Compound  Symmetry  Case  Method  Remark  Result  lab value
BaPb2Sn3O9  #123  -  GGA-PBE  doubtful  hole eff. mass (directional harmonic avg.) 1.345 m₀  -
Cu2PBr  P-6m2  -  LDA  -  average DOS within approximately ±0.4 eV of the Fermi level 0.364 states/eV per atom  -
BiGaO3  #221  -  GGA-PBE  -  calculated energy gap 1.26 eV  -
LiOH  #129  +1% isotropic strain within the (001) plane  r2SCAN+D4  -  V/N 8.6 A^3/atom  unstrained LiOH (P4/nmm): volume = 9.08 Å³/atom (diffraction)
calcite-type GaBO3  R-3c  -  GGA-PBEsol  -  a 4.590 Å; lattice parameter c 14.17 Å; ρ_calc 4.952 g cm⁻³; ⟨d_NN⟩ 1.505 Å; shortest Ga nearest-neighbour distance 1.996 Å; largest Ga–ligand distance in the first coordination shell 1.996 Å  a = 4.571, c = 14.192 Å (single crystal, 293 K, single-crystal X-ray diffraction)
Mn3BN3  #123  same cell size and shape as Zn3BN3  r²SCAN  -  net magnetic moment μ 1.83 μB/atom  -
Ge6S3SeTe2  #12  -  r²SCAN  -  ⟨d⟩ from the Ge site to its 6 NNs 2.851 Å  -
Co2Pt5NiSi8  #8  +1% axial strain in the [100] direction  GGA-PBEsol  -  calculated energy gap 0.00 eV  -
Al2BN3  -  nanosheet, +2% in-plane biaxial strain  PBE+D3  -  ΔE vs. the undeformed cell 21.49 meV atom⁻¹; avg. in-plane σ_2D (tension > 0) 4.418 N/m  -
ScAlN2  #123  -  PW91  -  V/N 10.1 A^3/atom  -
GaInN2  #189  -  HSE06@PBE  -  calculated minimum direct band gap 1.369 eV  In0.5Ga0.5N (alloy, wurtzite, P63mc): band gap = 1.75 eV (film, 295 K, optical absorption)
TiMoSe4  #187  -  rev-vdW-DF2  -  ρ_calc 6.014 g cm⁻³; ⟨d_NN⟩ 2.553 Å; a 3.383 Å; ⟨d⟩ from the Se site to its 3 NNs 2.553 Å  -